Computed values

Calculations on CaPtO₃ (Cmcm, No. 63) with GGA-PBEsol yield a calculated band gap of 1.17 eV.
With HSE, we obtain for Zr₂CoNiSi₂ (C2/m, No. 12) an atomic volume of 14.6 Å^3/atom.
Calculations on TaCr₃Al₂C₂ (P3m1, No. 156) with r²SCAN yield a ΔHf of -0.17 eV atom⁻¹.
With GGA-PBEsol, we obtain for Fe₉Ge (C2/m, No. 12) (uniaxial strain ∥ [001]: +1.6%) a net spin moment of 2.01 Bohr magnetons per atom.
Calculations on Ta₇Mo (R-3m, No. 166) (uniaxial strain ∥ [1-100]: +3.6%) with EAM (force field) yield an atomic volume of 17.9 Å^3/atom.
Measurements on unstrained Mg14Si5O24 (Pbam) find a volume of 9.72 Å³/atom (diffraction). Calculations on Mg14Si5O24 (Pbam) (-1% biaxial strain in the (001) plane) with GGA-PBEsol yield an atomic volume of 9.7 Å^3/atom.
Calculations on AgAlSTe (Cc, No. 9) (P1 chemical order, 67% hetero-pairs) with r²SCAN yield a calculated band gap of 1.93 eV.
Calculations on Al7PSb6 (I-4m2) with PET-MAD-S 1.6+D3(BJ) (machine-learned potential) (remark: without LO-TO splitting) yield a highest optical phonon frequency at Γ of 388 1/cm.
With AM05, we obtain for GaAl₂N₂As (P3m1, No. 156) a DOS within ~0.4 eV of EF of 0.131 states/eV per atom.
With r²SCAN+D3(BJ), we obtain for TaSn₂Pt₂Se₁₀ (C2/m, No. 12) an atomic volume of 23.8 Å^3/atom.
Calculations on Pb₂CoTeO₆ (R-3, No. 148) with LDA yield a net spin moment of 0.30 Bohr magnetons per atom.
With GFN1-xTB (tight binding), we obtain for TaW3Se8 (Pmm2) (-1.6% biaxial strain in the (010) plane) (remark: doubtful: the average over energy may be far from the value at the Fermi level itself, and can even change the other way) a DOS within ~0.4 eV of EF of 0.450 states/eV per atom.
Calculations on Hf₆MnAsP (P-6, No. 174) (moments aligned ferromagnetically) with GGA-PBEsol yield a calculated band gap of 0.00 eV.
Calculations on CdHg3Te4 (Pmn21) (-2.25% biaxial strain in the (001) plane) with M06-SX yield a calculated band gap of 0.45 eV.
With MACE-MPA-0+D3(BJ) (machine-learned potential), we obtain for C₁₈H₈N₄O₂ (C2/m, No. 12) (at 2 GPa) (remark: without LO-TO splitting) a highest optical phonon frequency at Γ of 3259 1/cm.
With rVV10, we obtain for ordered PbS₀.₅Se₀.₅ (R3m, No. 160) a hole effective mass (harmonic mean over directions) of 0.436 m_0, a G_VRH of 13.99 GPa, an aggregate Young's modulus Y (VRH) of 37.13 GPa, a c11 of 61.40 GPa and a c12 of 29.96 GPa.
With GGA-PBEsol, we obtain for Au₂AgPd₂Zn₂ (C2/m, No. 12) a ΔHf of -0.27 eV atom⁻¹.
With GGA-PBEsol, we obtain for Mo₄V₅CrCo₂ (C2/m, No. 12) a DOS within ~0.4 eV of EF of 1.321 states/eV per atom, a G_VRH of 80.97 GPa, an aggregate Young's modulus Y (VRH) of 219.1 GPa, a polycrystalline Poisson's ratio ν (Hill average) of 0.353, a polycrystalline longitudinal elastic wave velocity vl of 6.451 km s⁻¹ and a transverse wave speed cT in a polycrystalline solid of 3.076 km s⁻¹.
With MACE-MPA-0 (machine-learned potential), we obtain for Re₄Fe₇RhSi₄ (P-43m, No. 215) a lowest zone-centre optic mode frequency (negative when imaginary) of -79.41 1/cm.
With HSE, we obtain for MgV2P2O10 (C2/m) (+2% uniaxial strain along [010]) a cell parameter a of 8.794 angstrom, a cell parameter along the b axis of 6.489 angstrom, a c-axis lattice parameter of 6.336 angstrom, a density of 3.261 g/cc, a mean nearest-neighbor separation of 1.581 angstrom and a shortest bond length from V to its first coordination sphere of 1.594 angstrom.
With r²SCAN+SOC, we obtain for TaTiNbMo₅ (I4mm, No. 107) an atomic volume of 16.1 Å^3/atom.
With r²SCAN, we obtain for ScRuSn₅ (P4/mmm, No. 123) a density of 7.685 g/cc, a mean nearest-neighbor separation of 2.891 angstrom, a cell parameter a of 4.635 angstrom, a c-axis lattice parameter of 7.439 angstrom and an average Sn-site bond length (first coordination sphere) of 3.153 angstrom.
Calculations on LuPo (Fm-3m, No. 225) with TM yield a calculated band gap of 0.00 eV.
With vdW-DF-cx, we obtain for Ru3Ga (Fm-3m) (on the lattice of Co3Ga) a DOS within ~0.2 eV of EF of 1.057 states/eV per atom and a Fermi velocity averaged over the Fermi surface of 2.280 10⁵ m/s.